La₃LuTe₂SeS (Pm, #6) by PBEsol -> formation energy from the elements -1.76 eV per atom
RuSe2 (C2/m), sheet, 1 layer by r2SCAN+D3(BJ) -> formation energy from the elements -0.32 eV per atom
Ti₅TaIn₄ (P4/mmm, #123) by PBEsol -> formation energy from the elements -0.15 eV per atom
SiTe (P-3m1) by r2SCAN+rVV10 -> formation energy from the elements 0.05 eV per atom
Nb6MoRu (I4/mmm) by PBEsol -> formation energy from the elements -0.15 eV per atom
PdPt₃Sn₈ (Pm3̄m, #221) by PBEsol -> formation energy from the elements -0.46 eV per atom
CdSnO₃ (R3c, #161) by r2SCAN -> formation energy from the elements -1.63 eV per atom
ScInLa₂Se₆ (Pm, #6) by SCAN (remark: doubtful: it includes the strain energy of another functional's geometry) -> formation energy from the elements -1.70 eV per atom
Co₂PtSi₂ (P4/mbm, #127) by HSE06 (remark: doubtful: it includes the strain energy of another functional's geometry) -> formation energy from the elements -0.31 eV per atom
Sr₂Sn₂ZnCdSb₄ (Cm, #8) by r2SCAN -> formation energy from the elements -0.48 eV per atom
Cs₄CuNi₃As₄ (P1, #1) by r2SCAN+rVV10 (remark: doubtful: it includes the strain energy of another functional's geometry) -> formation energy from the elements -0.42 eV per atom
Li₃TaO₄ (C2/m, #12) by r2SCAN+D3(BJ)-ATM -> formation energy from the elements -2.69 eV per atom
Sr₃Zn₆Al₃SiGe₂ (C2, #5) by PBEsol -> formation energy from the elements -0.36 eV per atom
Hf₃TiBi₂P₂ (P3m1, #156) by LDA (remark: doubtful: it includes the strain energy of another functional's geometry) -> formation energy from the elements -0.88 eV per atom
Pt4Mg5Ga (C2/m) by PET-OMat-S (machine-learned potential) -> formation energy from the elements -0.71 eV per atom
Y₃Te₂S₂ (C2/m, #12) by PBEsol -> formation energy from the elements -1.80 eV per atom
Ba₃SrMg₂S₄Br₄ (Amm2, #38) by AM05 (remark: doubtful: it includes the strain energy of another functional's geometry) -> formation energy from the elements -2.08 eV per atom
Cs2KMoBr6 (Fm-3m) by optPBE-vdW -> formation energy from the elements -1.60 eV per atom
CuMnBiSe₃ (P2₁/m, #11) by HSE06 (remark: not the ground state) -> formation energy from the elements -0.51 eV per atom
Cu₄Zn₂SiGeS₈ (Amm2, #38) by MACE-MPA-0 (machine-learned potential) -> formation energy from the elements -0.50 eV per atom
orthorhombic BaVS₃ by HSE06 (remark: doubtful: it includes the strain energy of another functional's geometry) -> formation energy from the elements -1.59 eV per atom
La₃LuCr₄C₂Si₄ (Amm2, #38) by HSE06 -> formation energy from the elements -0.21 eV per atom
BeHg2Te3 (P3m1) by r2SCAN -> formation energy from the elements -0.20 eV per atom
Ti₆P₂O (C2/m, #12) by MACE-MPA-0 (machine-learned potential) -> formation energy from the elements -1.35 eV per atom
K₂OsO₂F₄ (C2/m, #12) by SevenNet-0 (machine-learned potential) -> formation energy from the elements -2.05 eV per atom
Zn₃AsPO₈ (P1, #1) by vdW-DF-cx (remark: doubtful: it includes the strain energy of another functional's geometry) -> formation energy from the elements -1.78 eV per atom
LiAg₃ZrSe₄ (P4̄3m, #215) by SevenNet-0 (machine-learned potential) -> formation energy from the elements -0.67 eV per atom
CoRh₃Cu₄Al₈ (Imm2, #44) by HSE06 (remark: doubtful: it includes the strain energy of another functional's geometry) -> formation energy from the elements -0.72 eV per atom
TaNb6Ru7 (C2/m) by PET-OMat-S (machine-learned potential) -> formation energy from the elements -0.25 eV per atom
Ca₂Rh (I4/mcm, #140) by SOGGA (remark: doubtful: it includes the strain energy of another functional's geometry) -> formation energy from the elements -0.22 eV per atom
ZrTe2 (C2/m) by r2SCAN -> formation energy from the elements -0.96 eV per atom; vs measured: ZrTe2 (P-3m1): formation enthalpy -294.1 kJ/mol (powder, 298.15 K, fluorine combustion calorimetry)
BaGa₂Ge₂ (Cmcm, #63) by PBEsol -> formation energy from the elements -0.44 eV per atom